* HfSe2 in Pca21: r²SCAN V/N 22.9 Å3/atom
* Sr₂Ag₂AsPO₈ in Amm2, #38: HSE V/N 14.8 Å3/atom
* Pb₄SSe₂Te in Pmm2, #25: HSE CBM effective mass 0.18 m0
* rock-salt BaO, +1.6% [001] uniaxial strain: HSE computed band gap E_g 3.27 eV [experiment: unstrained BaO (Fm-3m): band gap = 3.95 eV]
* ZnSe, +4.5% strain along the [110] axis, no transverse cell relaxation: GGA-PBEsol computed minimum vertical band gap 0.964 eV [experiment: unstrained ZnSe (F-43m): band gap = 2.7 eV (bulk)]
* baddeleyite-type HfO₂, +1.12% [001]/[010] shear strain: GW (G0W0@r2SCAN) computed minimum vertical band gap 5.912 eV [experiment: unstrained HfO2 (monoclinic, P21/c): smallest direct gap = 5.61 eV (powder, 300 K, diffuse reflectance)]
* Ti₂GaO in R3m, #160: GGA-PBEsol N(E) within ~0.2 eV of E_F 0.642 states/eV per atom, ⟨v_F⟩ 2.147 10⁵ m/s, Voigt–Reuss–Hill shear modulus 77.00 GPa, Hill-averaged Young's modulus 200.4 GPa, C11 272.4 GPa, C12 82.33 GPa
* Hf₂RhCu₃ in P4mm, #99, pressurized to 16 GPa: r²SCAN N(E) within ~0.2 eV of E_F 0.449 states/eV per atom
* BeMg₂Zn₂Te₅ in R3m, #160, -2.4% [1-100] uniaxial strain: GGA-PBEsol computed minimum vertical band gap 1.536 eV
* BiO2 in C2/c: PET-OMat-S (machine-learned potential) (remark: without LO-TO splitting) highest Γ-point phonon frequency 624 cm^-1
* TiRhCu in I4mm: r2SCAN+rVV10 computed band gap E_g 0.00 eV
* ScTi₂Fe₃ in P4/mmm, #123: HSE N(E) within ~0.4 eV of E_F 0.289 states/eV per atom